compound	symmetry	system	experiment	functional	remark	ΔH$_f$ [eV per atom]
Cd$_2$STe	I$\bar{4}$2d	-	-	PBEsol	-	-0.48
TiV$_4$Cr	C2/m	-	-	HSE06	doubtful: it includes the strain energy of another functional's geometry	0.21
scheelite-type LuVO4	I41/a	-	-	AM05	doubtful: it includes the strain energy of another functional's geometry	-3.02
HgTeCl	P-1	sheet, 1 layer	-	PET-OMAD-S+D3(BJ) (machine-learned potential)	-	-0.18
Cs2PtBi2	Cmcm	-	-	PBEsol	-	-0.36
Ta2Ni4AlGe5	I4/mmm	-	-	BEEF-vdW	-	-0.08
La$_3$Sc$_3$As$_2$S	Cm	-	-	HSE06	-	-1.21
In$_4$GaPSb$_4$	Cm	-	-	r2SCAN+D3(BJ)	-	-0.22
TaIr	Pmma	-	-	PET-OMAD-S (machine-learned potential)	-	-0.59
Ca$_4$Ag$_2$Ga	R$\bar{3}$m	-	-	r2SCAN-L	doubtful: it includes the strain energy of another functional's geometry	-0.28
Hg$_2$Zn$_3$Se$_4$Te	Imm2	-	-	r2SCAN	-	-0.54
ZrCoNiSn	F$\bar{4}$3m	-	-	LDA	doubtful: it includes the strain energy of another functional's geometry	-0.38
Pt$_4$S$_3$Se$_3$Te$_2$	Cm	-	-	PET-OMAD-S (machine-learned potential)	doubtful: it includes the strain energy of another functional's geometry	-0.37
Rh$_3$Ni$_2$Pt$_2$	Cmcm	-	-	PBEsol	-	-0.01
CuAuBi$_2$Te$_6$	Cm	-	-	HSE06	-	-0.13
VMoNbS$_6$	Cm	free-standing 2D crystal, layer number N = 1	-	HSE06+D3(BJ)	doubtful: it includes the strain energy of another functional's geometry	-0.99
Zr$_2$Ru$_3$NiSi$_3$	Amm2	-	-	r2SCAN	-	-0.73
FeCu$_3$Sb$_4$Te$_4$	Pm	-	-	PBEsol	not the ground state	0.08
MgIn$_2$Ga	I$\bar{4}$m2	-	-	SevenNet-l3i5 (machine-learned potential)	-	-0.02
NaSi$_5$Ge	Cmc2$_1$	-	-	MACE-MPA-0 (machine-learned potential)	doubtful: it relaxed to a cell whose proportions differ from the given one's by over 8%	0.01
CaAg$_3$Ga$_3$	P2$_1$/m	-	-	HSE06	doubtful: it includes the strain energy of another functional's geometry	-0.21
Zr4Se3Te5	Pm	-	-	PET-MAD-S 1.6 (machine-learned potential)	doubtful: it includes the strain energy of another functional's geometry	-1.26
Zn$_4$Sn$_3$GeN$_8$	P1	-	-	PET-OMat-S+D3(BJ) (machine-learned potential)	-	-0.16
TaVSi	Pnma	-	-	r2SCAN+SOC	doubtful: it includes the strain energy of another functional's geometry	-0.68
Sr$_3$Zn$_2$Ga	P$\bar{3}$m1	-	-	MACE-MPA-0 (machine-learned potential)	-	-0.26
AgF	P6$_3$/mmc	-	AgF (Fm-3m): formation enthalpy = -205 kJ/mol (at 298 K, from a thermochemical table)	LDA	doubtful: it includes the strain energy of another functional's geometry	-0.94
Ge$_5$Si	C2/m	-	-	HSE06	-	0.01
Ge3Se2O4	P1	-	-	r2SCAN	-	-1.19
Cd$_2$Zn$_5$HgS$_2$Te$_6$	Amm2	-	-	SevenNet-0 (machine-learned potential)	-	-0.49
BeCd$_3$Te$_2$Se$_2$	Cmm2	-	-	HSE06	-	-0.63
In$_2$Te$_4$S	C2/m	-	-	PET-MAD-S 1.6+D3(BJ) (machine-learned potential)	-	-0.23
Nb5MoC6	P-62m	-	-	PBEsol	-	-0.20